First-principles data

According to DFT-LDA, NdGaO$_{3}$ (space group No. 221) has a density of electronic states g(E) within roughly 0.2 eV on either side of the Fermi level of 1.910 states/eV per atom, an electron spin polarization in an energy window around E$_{F}$ of 100 % and a maximum local spin moment of 3.012 Bohr magnetons. In experiments on NdGaO3 (Pnma), the ordered moment is 1.1 μB (for Nd, powder neutron diffraction). According to DFT (PBEsol), CaMgCo2Si2 (space group P-3m1) has a net magnetic moment μ of 0.1 μB per atom.